La$_{5}$Ru$_{3}$Al$_{2}$ in I2$_{1}$3 by PBEsol, at 300 K with vibrations → PBEsol volume at 300 K including vibrational effects 23.91 A^3/atom
PaRe$_{2}$ in I4$_{1}$/amd by PBEsol, at 300 K with vibrations → PBEsol volume at 300 K including vibrational effects 18.32 A^3/atom
ErMgZn$_{2}$ in Fm$\bar{3}$m by PBEsol, at 300 K with vibrations → PBEsol volume at 300 K including vibrational effects 18.91 A^3/atom
AlSiS4 in C2/m by PBEsol, at 300 K with vibrations → PBEsol volume at 300 K including vibrational effects 22.12 A^3/atom
AlB2-type TiB2 in P6/mmm by PBEsol, at 300 K with vibrations → PBEsol volume at 300 K including vibrational effects 8.46 A^3/atom; vs measured: volume = 8.59 Å³/atom (diffraction)
LaNbO4 in I41/amd by PBEsol, at 300 K with vibrations → PBEsol volume at 300 K including vibrational effects 16.28 A^3/atom; vs measured: LaNbO4 (C2/c): volume = 13.85 Å³/atom (diffraction)
SrCdBi2 in I4/mmm by PBEsol, at 300 K with vibrations → PBEsol volume at 300 K including vibrational effects 30.40 A^3/atom
CaPtSi$_{3}$ in I4mm by PBEsol, at 300 K with vibrations → PBEsol volume at 300 K including vibrational effects 17.58 A^3/atom
DyAs in Fm-3m by PBEsol, at 300 K with vibrations → PBEsol volume at 300 K including vibrational effects 23.77 A^3/atom; vs measured: volume = 24.14 Å³/atom (diffraction)
Zr$_{3}$Nb$_{6}$Ge$_{2}$C$_{7}$ in P$\bar{3}$m1 by PBEsol, at 300 K with vibrations → PBEsol volume at 300 K including vibrational effects 12.99 A^3/atom
SrEuTi2O5 in P4/mmm by PBEsol, at 300 K with vibrations → PBEsol volume at 300 K including vibrational effects 12.63 A^3/atom
TbNi2As2 in P4/nmm by PBEsol, at 300 K with vibrations → PBEsol volume at 300 K including vibrational effects 15.75 A^3/atom